Simulation summary

r2SCAN+rVV10 gives PbBiO2Cl [Cmmm] a ΔE_f of -1.49 eV/atom.
r2SCAN gives Lu2ZnS4 [#227] an average volume per atom of 22.4 A^3/atom.
r2SCAN+rVV10 predicts that CsAuBrCl2 [#139] has an average volume per atom of 30.7 A^3/atom.
r2SCAN gives TlAgF6 [#90] a magnetic moment of 0.00 Bohr magnetons per atom.
r2SCAN predicts that K2Be3SiAs4 [Cm] has a clamped-ion permittivity ε_∞ computed with the r2SCAN functional of 7.29.
r2SCAN gives Na2FeCrS4 [#10] a magnetic moment of 0.00 Bohr magnetons per atom.
r2SCAN gives Fe(SO4)F [C2/c] a maximum on-site magnetic moment of 3.95 Bohr magnetons, a μ_0M of 0.00 T and a min(E_non-FM) − E_FM of -84 meV per magnetic atom. Experimentally, it has an ordered moment of 4.32 μB (for Fe, 2 K, neutron powder diffraction).
PBEsol predicts that Zr6RePd2 [#189] has a ΔE_f of -0.29 eV/atom.
r2SCAN+U gives calcite-type MnCO3 an energy by which the lowest altermagnetic ordering is favored over its best non-AM competitor of 3.5 meV per magnetic atom.
HSEsol gives ordered Na0.5Li0.5AlTe2 [#82] a theoretical minimum direct band gap of 3.15 eV, a density of 3.92 g/cc and a ΔE vs. competing phases of 21 meV atom⁻¹.
r2SCAN+U predicts that RbCoO2 [I-42d] has a magnetic moment of 0.00 Bohr magnetons per atom.
r2SCAN+rVV10 gives CaAuAs [#194] a magnetic moment of 0.00 Bohr magnetons per atom.
r2SCAN gives Li3FeN2 [#1] a ΔE_f of -0.51 eV/atom.
r2SCAN predicts that VCr2C2 [#63] has a maximum on-site magnetic moment of 1.83 Bohr magnetons, a μ_0M of 0.00 T, a Fermi-level spin polarization magnitude of 0.0 % and a min(E_non-FM) − E_FM of -117 meV per magnetic atom.
r2SCAN+U gives KCoCl4 [#88] a maximum on-site magnetic moment of 2.88 Bohr magnetons, a μ_0M of 0.00 T and a min(E_non-FM) − E_FM of -2 meV per magnetic atom.
r2SCAN+D4 gives As4O4Cl12 [I-4] an average volume per atom of 23.0 A^3/atom.
r2SCAN+U gives Cs2MgVCl6 [#164] an average volume per atom of 28.4 A^3/atom.
r2SCAN+U predicts that AgNiF3 [P-31m] has a maximum on-site magnetic moment of 1.75 Bohr magnetons, a μ_0M of 0.00 T and a min(E_non-FM) − E_FM of -4 meV per magnetic atom.
r2SCAN gives β-Ca2SiO4 [#14] a magnetic moment of 0.00 Bohr magnetons per atom.
r2SCAN+rVV10 predicts that defect chalcopyrite CdGa2S4 [#82] has a magnetic moment of 0.00 Bohr magnetons per atom.
r2SCAN+rVV10 predicts that VO(PO4) [#129] has an average volume per atom of 11.3 A^3/atom. As measured, VO(PO4) (Pnma) has a volume of 11.87 Å³/atom (diffraction).
r2SCAN predicts that ordered In0.25Al0.75As [#31] has an average volume per atom of 24.1 A^3/atom.
HSE06 gives half-Heusler ScAuSn [F-43m] a theoretical band gap of 0.32 eV.
PBE predicts that NaSnAs [P63mc] has a theoretical minimum direct band gap of 0.39 eV. When it is measured, the smallest direct gap is 0.76 eV (powder, diffuse reflectance).